In₃Ga₄Sb₂As₅ (space group R3m, rhombohedral) by PET-OMAD-S (machine-learned potential) (remark: without LO-TO splitting) => highest Γ-point phonon frequency 249 1/cm
VReIr6 (space group P-6m2), +1.5% biaxial strain in the (10-10) plane, other dimensions held by PBE => density of electronic states g(E) within roughly 0.2 eV on either side of the Fermi level 0.709 states/eV per atom, strain energy 15.83 meV/atom, ⟨σ∥⟩ (tension positive) 11.49 GPa
LuYAl2O6 (space group R32) by HSE06@PBE => theoretical bandgap energy 7.08 eV
lanthanum niobate (space group P4̄m2, tetragonal) by PBE => mean atomic volume 12.9 A^3/atom; vs experiment: LaNbO4 (C2/c): volume = 13.85 Å³/atom (diffraction)
WSeTe, ultrathin sheet, uniaxial strain of +2% in the sheet plane, transverse to the shortest primitive vector by PBEsol => CBM effective mass 0.32 m_e
TaWN₂ (space group Cm, monoclinic) by r2SCAN => smallest first-neighbour distance of tantalum 1.997 Å, longest Ta bond length in the first coordination shell 2.079 Å
Nb2AsP (space group Cm) by r2SCAN (remark: doubtful: it includes the strain energy of another functional's geometry) => formation enthalpy -0.95 eV per atom
MgCo₃O₄ (space group P3m1, trigonal) by PBEsol (remark: doubtful) => net magnetization 1.07 μB/atom
pyrochlore Pb2Ta2O7 (space group Fd-3m) by HSE06@PBE => theoretical bandgap energy 3.02 eV
HfPtSi (space group F4̄3m, cubic) by PBEsol => lowest ω_opt(Γ) (< 0 if imaginary) 184.6 1/cm
Ta₂V₂Se₃STe₄, ultrathin sheet by PBEsol => E_vac − EF 5.10 eV
W2MoSe6, sheet by SCAN => ionization potential (IP) 5.34 eV
Ba2BiNbO6 (space group Pmm2) by r2SCAN+rVV10 (remark: doubtful) => CBM effective mass 3.32 m_e
cubic lithium bismuthide, -1.5% axial strain in the [111] direction by PBEsol => lattice parameter a 6.613 Å, crystallographic density Dx 5.280 g/cm³, average nearest-neighbor distance 2.834 Å, smallest first-neighbour distance of lithium 2.833 Å, longest Li bond length in the first coordination shell 2.873 Å, average transverse strain 0.014 %; vs experiment: unstrained Li3Bi (Fe3Si type, Fm-3m): a = 6.722 Å; unstrained Li3Bi (Fm-3m): density = 5.06 g/cm³
Sr₂ZrNbO₆ (space group Amm2, orthorhombic), under an applied pressure of 2 GPa by PET-OMat-S (machine-learned potential) => mean atomic volume 14.0 A^3/atom
magnesium germanium nitride (space group P3m1, trigonal) by LDA => VRH shear modulus G 70.97 GPa, modulus of elasticity (Hill average) 181.8 GPa, second-order elastic constant C11 250.8 GPa, second-order elastic constant C12 97.16 GPa, second-order elastic constant C13 66.04 GPa